Calculations on W substituting for Cr in CrB [Cmcm] (1 in 12) with r2SCAN yield a lattice parameter a of 2.931 angstrom, a b-axis lattice constant of 7.865 angstrom, a unit-cell parameter c of 2.921 angstrom, a mean dopant–neighbour distance over the 7 closest atoms of 2.250 angstrom and an atomic volume change ΔΩ/Ω0 of 2.546 %.
Calculations on Pb₅S₃Te₂ [R3̄m] with PBEsol yield a lattice parameter a of 4.321 angstrom, a unit-cell parameter c of 52.84 angstrom, a density ρ of 8.090 g/cm3, a mean nearest-neighbor separation of 3.012 angstrom and a shortest interatomic distance of 2.967 angstrom.
Calculations on RuIrCo3 [Cm] with PBEsol yield a lattice parameter a of 8.354 angstrom, a b-axis lattice constant of 2.581 angstrom, a unit-cell parameter c of 6.210 angstrom and an angle between the a and c axes of the conventional cell of 119.8 °.
Calculations on TiMo [C2/m] with LDA yield a lattice parameter a of 9.925 angstrom, a b-axis lattice constant of 3.094 angstrom, a unit-cell parameter c of 6.331 angstrom, a density ρ of 7.879 g/cm3, a mean nearest-neighbor separation of 2.634 angstrom and an angle between the a and c axes of the conventional cell of 110.7 °.
With r2SCAN, we obtain for MoRe₃S₄Te₄ [R3m] a lattice parameter a of 7.141 angstrom and a unit-cell parameter c of 17.84 angstrom.
Calculations on In₂SeS [R3m] with PBE+D3(BJ) yield a lattice parameter a of 3.949 angstrom, a unit-cell parameter c of 24.44 angstrom, a density ρ of 5.143 g/cm3, a mean nearest-neighbor separation of 2.592 angstrom and a mean interlayer distance of 8.145 angstrom.
Calculations on substitutional Se on the N site (next to 3 Hf and 3 Ti) in HfTi₂N₃ [P3̄m1] (16.7% Se) with PBEsol yield a lattice parameter a of 3.109 angstrom, a unit-cell parameter c of 7.991 angstrom, a mean dopant–neighbour distance over the 6 closest atoms of 2.685 angstrom and an atomic volume change ΔΩ/Ω0 of 11.22 %.
Calculations on NbVAs4 [Cm] with PBE yield a lattice parameter a of 9.279 angstrom, a b-axis lattice constant of 3.354 angstrom, a unit-cell parameter c of 7.702 angstrom, a density ρ of 7.069 g/cm3, a mean nearest-neighbor separation of 2.583 angstrom and an angle between the a and c axes of the conventional cell of 119.6 °.
With PBE, we obtain for substitutional Sb on the Ta site in Ta₂N [P3̄1m] (5.56% Sb) a lattice parameter a of 5.364 angstrom, a unit-cell parameter c of 4.964 angstrom, a mean dopant–neighbour distance over the 3 closest atoms of 2.439 angstrom and an atomic volume change ΔΩ/Ω0 of 1.672 %.
Calculations on substitutional Hf on the Lu site (site 2 of 3) in LaLuO₃ [P3m1] (11.1% Hf) with PBEsol yield a lattice parameter a of 3.744 angstrom, a unit-cell parameter c of 17.60 angstrom, a mean dopant–neighbour distance over the 4 closest atoms of 2.176 angstrom and an atomic volume change ΔΩ/Ω0 of -0.083 %.
Calculations on substitutional Al on the Si site in FeB-type ZrSi (under -1.6% of biaxial strain in the (001) plane, 6.25% Al) with PBEsol yield a lattice parameter a of 6.837 angstrom, a b-axis lattice constant of 3.715 angstrom, a unit-cell parameter c of 5.343 angstrom, a mean dopant–neighbour distance over the 9 closest atoms of 2.716 angstrom and an atomic volume change ΔΩ/Ω0 of 0.491 %.
With PBEsol, we obtain for YNbO₄ [P2₁] a lattice parameter a of 5.154 angstrom, a b-axis lattice constant of 5.167 angstrom and a unit-cell parameter c of 5.328 angstrom.
Calculations on Si substituting for P in zinc-blende BP [F-43m] (1 in 27) with PBE yield a lattice parameter a of 4.551 angstrom, a mean dopant–neighbour distance over the 4 closest atoms of 2.017 angstrom and an atomic volume change ΔΩ/Ω0 of 0.272 %.
With PBE, we obtain for substitutional Li on the Rh site in IrRhAl₄ [I4/mmm] (1 in 4) a lattice parameter a of 6.078 angstrom, a unit-cell parameter c of 5.597 angstrom, a mean dopant–neighbour distance over the 10 closest atoms of 2.621 angstrom and an atomic volume change ΔΩ/Ω0 of 0.228 %.
Calculations on substitutional In on the Cd site in CdO [Cmc2₁] (under +1% of biaxial strain in the (11-20) plane, 6.25% In) with PBEsol yield a lattice parameter a of 3.585 angstrom, a b-axis lattice constant of 6.364 angstrom, a unit-cell parameter c of 5.742 angstrom, a mean dopant–neighbour distance over the 4 closest atoms of 2.089 angstrom and an atomic volume change ΔΩ/Ω0 of -0.043 %.
Calculations on substitutional S on the P site (next to 6 Mn and 3 Ni) in MnNiP [P6̄2m] (1 in 9) with PBEsol yield a lattice parameter a of 5.781 angstrom, a unit-cell parameter c of 3.404 angstrom, a mean dopant–neighbour distance over the 9 closest atoms of 2.379 angstrom and an atomic volume change ΔΩ/Ω0 of 0.059 %.
With PBEsol, we obtain for InGaAl₂O₆ [Cm] a lattice parameter a of 12.34 angstrom, a b-axis lattice constant of 3.074 angstrom, a unit-cell parameter c of 5.857 angstrom, a density ρ of 5.129 g/cm3, a mean nearest-neighbor separation of 1.851 angstrom and an angle between the a and c axes of the conventional cell of 103.0 °.
Calculations on Hg substituting for Li (site 1 of 2) in Li2BaMgAsPO8 [P3] (25% Hg) with PBEsol yield a lattice parameter a of 5.222 angstrom, a unit-cell parameter c of 7.233 angstrom, a mean dopant–neighbour distance over the 4 closest atoms of 2.546 angstrom and an atomic volume change ΔΩ/Ω0 of 5.313 %.
Experiment gives BiSCl (Pnma) a = 7.751, b = 3.995, c = 9.992 Å (diffraction, on the paper's own axes). With PBE+D3(BJ), we obtain for demicheleite-(Cl) (BiSCl) [Pnma] a lattice parameter a of 7.784 angstrom, a b-axis lattice constant of 3.995 angstrom and a unit-cell parameter c of 9.773 angstrom.
Calculations on substitutional Ru on the Fe site (next to 4 Co and 8 Ni) in Fe₂Co₃Ni₃ [P4mm] (25% Ru) with PBEsol yield a lattice parameter a of 3.504 angstrom, a unit-cell parameter c of 6.994 angstrom, a mean dopant–neighbour distance over the 12 closest atoms of 2.487 angstrom and an atomic volume change ΔΩ/Ω0 of 1.525 %.
With PBEsol, we obtain for GaBP2 [R3m] a lattice parameter a of 3.509 angstrom and a unit-cell parameter c of 17.58 angstrom.
With PBE, we obtain for substitutional Bi on the Pd site (site 2 of 3) in PdPtS₂ [Pmm2] (1 in 6) a lattice parameter a of 3.560 angstrom, a b-axis lattice constant of 6.211 angstrom, a unit-cell parameter c of 10.86 angstrom, a mean dopant–neighbour distance over the 4 closest atoms of 2.727 angstrom and an atomic volume change ΔΩ/Ω0 of 4.522 %.
When KLaTiO4 (P4/nmm) is measured, a = 3.842, c = 13.47 Å (298 K, X-ray powder diffraction). With PBEsol, we obtain for Ruddlesden–Popper KLaTiO₄ a lattice parameter a of 3.816 angstrom, a unit-cell parameter c of 13.41 angstrom, a density ρ of 4.928 g/cm3, a mean nearest-neighbor separation of 2.110 angstrom and a shortest interatomic distance of 1.743 angstrom.
With PBEsol, we obtain for CoAgAl₂ [P4/mmm] a lattice parameter a of 2.850 angstrom, a unit-cell parameter c of 6.704 angstrom, a density ρ of 6.733 g/cm3, a mean nearest-neighbor separation of 2.540 angstrom and a shortest interatomic distance of 2.450 angstrom.